Task: estimate the BEEF-vdW result for Ba2SmInSe5 (space group Cmc21).
Answer: a 4.361 Å, cell length b 19.340 Å and c lattice constant 13.590 Å
As measured, it has a = 4.287, b = 18.805, c = 13.25 Å (153 K, diffraction, on the paper's own axes).

Task: estimate the revPBE+D3 result for filled skutterudite LaRu₄P₁₂.
Answer: a 7.971 Å
Experimentally, it has a = 8.06 Å (filled skutterudite).

Q: What does optB88-vdW give for sodium lutetium sulfide (NaLuS₂) (space group R3̄m)?
A: The a is 3.889 Å and the c lattice constant is 19.788 Å.
Experimentally, NaLuS2 (R-3m) has a = 3.891 Å (X-ray diffraction).

Q: What does SCAN give for C1b MnPtSn?
A: The a is 6.169 Å.
In experiments on it, a = 6.263 Å (diffraction).

Task: estimate the LAK result for tetragonal CsAuCl₃ perovskite (space group I4/mmm).
Answer: a 7.527 Å and c lattice constant 10.987 Å
Experiment gives it a = 7.495, c = 10.88 Å (tetragonal distorted perovskite, powder X-ray diffraction).

Q: What does r2SCAN-L give for boron sulfide-I?
A: The a is 4.097 Å, the cell length b is 10.801 Å, the c lattice constant is 18.961 Å and the unit-cell angle β is 96.73 °.

Task: estimate the PBEsol result for magnesium antimonide (Mg₃Sb₂) (space group P3̄m1).
Answer: a 4.548 Å and c lattice constant 7.187 Å
Experimentally, it has a = 4.573, c = 7.229 Å (D5_2).

Task: estimate the HSE06 result for YNi2B2C (space group I4/mmm).
Answer: a 3.544 Å and c lattice constant 10.163 Å
When it is measured, a = 3.526 Å (298 K).

Q: What does PBE+D3 give for cobalt(II,III) oxide (Co₃O₄) (space group Fd3̄m) (remark: D3 may have made this false)?
A: The a is 8.057 Å.
Experiment gives it a = 8.056 Å (cubic).

Q: What does PBE+D3 give for cubic calcium fluoride?
A: The a is 5.469 Å.
Experiment gives it a = 5.463 Å.

Task: estimate the HSE06+D3 result for HfAu (space group P4/nmm).
Answer: a 3.433 Å and c lattice constant 6.286 Å
Experiment gives HfAu (P4/nmm) a = 3.46 Å (TiCu type (B11)).

Task: estimate the r2SCANh result for CaSi₂B₂O₈ (space group Pnma).
Answer: a 8.024 Å, cell length b 7.719 Å and c lattice constant 8.753 Å
In the lab, CaSi2B2O8 (Pnma) shows a = 8.037, b = 7.722, c = 8.757 Å (298 K, diffraction, on the paper's own axes).

Q: What does optB88-vdW give for Heusler Rh2CuSn (space group Fm-3m)?
A: The a is 6.214 Å.
When Rh2CuSn (Fm-3m) is measured, a = 6.146 Å (Heusler).

Q: What does SCAN give for CaIrO3 (space group Cmcm)?
A: The a is 3.167 Å, the cell length b is 9.787 Å and the c lattice constant is 7.241 Å.
Measurements on it find a = 3.136, b = 9.883, c = 7.299 Å (293 K, diffraction, on the paper's own axes).

Q: What does vdW-DF3-opt2 give for rhombohedral praseodymium aluminate?
A: The a is 5.360 Å and the c lattice constant is 12.984 Å.
As measured, it has a = 5.334, c = 12.984 Å (neutron powder diffraction).

Task: estimate the rVV10 result for YAg2 (space group I4/mmm).
Answer: a 3.762 Å and c lattice constant 9.309 Å
Experiment gives it a = 3.701, c = 9.201 Å (MoSi2 type).